Calculated properties

RuCoSi4 (R-3m) by DFT-LDA (remark: doubtful: it includes the strain energy of another functional's geometry) => ΔHf -0.4 eV/atom
Cu2InAlO4 (P-3m1), lattice parameters set to Cu2GaAlO4 values by GGA-PBE => mean nearest-neighbour (NN) spacing 1.862 Å, ⟨dNN⟩ (In site, 6-fold coordination) 2.096 Å
Pt3Zn3Sb2 (Pmm2), at 4 GPa by optB88-vdW => electronic density of states near the Fermi level (within about 0.2 eV) 0.389 states/eV per atom
WMoS2Se2, sheet, isotropic in-plane strain of +2.25% by PW91 => VBM depth below vacuum 5.5 eV
h-BN (P63/mmc), +0.75% uniaxial strain parallel to [0001] by rev-vdW-DF2 => volume 9 A^3/atom; vs measured: unstrained BN (P63/mmc): volume 9.04 Å³/atom (diffraction)
CdZn3O4 (Cm) by MACE-MPA-0 (machine-learned potential) => minimum optical phonon frequency ω_min at the Γ point (imaginary modes negative) 46.06 1/cm
Pd4Ni3 (R-3m) by GGA-PBEsol => magnetization M 0.5 μB per atom
Mn (Im-3m) by revPBE (remark: not the ground state) => electronic density of states near the Fermi level (within about 0.2 eV) 2.023 states/eV per atom, Fermi-surface average of vF 2.582 10⁵ m/s, spin polarization near EF 57.37 %, largest single-site spin moment (m_max) 0.882 μ_B; vs measured: Mn (I-43m): ordered moment 1.7 μB (for Mn)